compound & symmetry & system & experiment & functional & remark & result \\
\hline
HfZrN$_{2}$ & P-6m2, #187 & -3.6% isotropic strain within the (0001) plane & - & PET-MAD-S 1.6 (machine-learned potential) & - & energy relative to the unstrained cell 53.89 meV/atom; mean in-plane stress, positive in tension -22.49 GPa \\
GeBi$_{2}$Te$_{4}$ & - & freestanding sheet, in-plane ε$_{xx}$ = ε$_{yy}$ = -1.6% & - & GGA-PBEsol & - & energy relative to the unstrained cell 3.967 meV/atom; mean in-plane stress, positive in tension -1.824 N/m \\
BaTiO$_{3}$ & Amm2, #38 & -2.4% isotropic strain within the (001) plane & - & GGA-PBEsol & - & longest distance from Ti to its first shell of neighbours 2.148 Å; strain normal to the (001) plane 1.420 % \\
IrCo2Al & Immm & -1.5% uniaxial strain along [100] & - & DFT-LDA & doubtful: the average over energy may be far from the value at the Fermi level itself, and can even change the other way & density of states within about 0.2 eV of the Fermi level 1.092 states/eV per atom \\
MoP & P6$_{3}$/mmc, #194 & NiAs-type starting geometry & MoP (P-6m2): volume 14.35 Å³/atom (diffraction) & GGA-PBEsol & - & volume 14.1 Å³ per atom \\
half-Heusler DyNiSb & - & - & - & DFT-LDA & - & density of states within about 0.2 eV of the Fermi level 3.547 states/eV per atom; mean Fermi velocity 0.318 10⁵ m/s; spin polarisation near the Fermi level -96.98 %; largest spin moment on one atom 4.719 μB \\
TiV$_{2}$ & Fd-3m, #227 & fixed HfV$_{2}$ cell & - & TPSS & - & calculated band gap 0.00 eV \\
InAlO3 & P63/mmc & +1% biaxial strain in the (10-10) plane & - & PET-OMAD-S (machine-learned potential) & - & volume 11.1 Å³ per atom \\
YAlO$_{3}$ & R-3c, #167 & under biaxial strain of +2.25% in the (0001) plane, other dimensions fixed & - & HSE06@PBE & - & calculated smallest direct gap 6.773 eV \\
Cs$_{2}$Mn$_{3}$PbF$_{12}$ & R-3m, #166 & - & - & r²SCAN & - & largest spin moment on one atom 4.090 μB \\
Mg$_{5}$Se$_{4}$Te & I-4m2, #119 & - & - & PET-OMAD-S (machine-learned potential) & - & formation energy -1.13 eV per atom \\
Al2 Ga1 In1 N4 & Cm & uniaxial strain ε = +1.2% along [010] & - & GGA-PBEsol & - & lattice constant a 11.85 Å; lattice constant b 3.264 Å; lattice constant c 5.583 Å; density 5.126 g/cm³; mean distance to the nearest neighbour 1.931 Å; shortest distance from Ga to its first shell of neighbours 1.924 Å \\
PdPb$_{2}$ & I4/mcm, #140 & -1% isotropic strain within the (001) plane & - & r²SCAN & - & density of states within about 0.2 eV of the Fermi level 0.485 states/eV per atom; energy relative to the unstrained cell 1.784 meV/atom; mean in-plane stress, positive in tension -1.137 GPa \\
Mg$_{2}$ZnO$_{3}$ & P-3m1, #164 & under biaxial strain of +1.5% in the (0001) plane, other dimensions fixed & - & GGA-PBEsol & - & static dielectric constant 15.9 \\
MgZn$_{3}$Se$_{4}$ & P3m1, #156 & +1.5% isotropic strain within the (0001) plane & - & PBEsol+D3(BJ) & - & volume 23.6 Å³ per atom \\
Al4 Ga1 In1 N6 & Cm, no. 8 & - & - & GGA-PBE & doubtful & hole mass (harmonic mean over directions) 0.869 m_e \\